First-principles data

Formula, Space group, observed, Method, Mean atomic volume [Å3/atom]
L12 Co3Ta, #221, volume 12.36 Å³/atom (diffraction), DFT-PBE, 12.1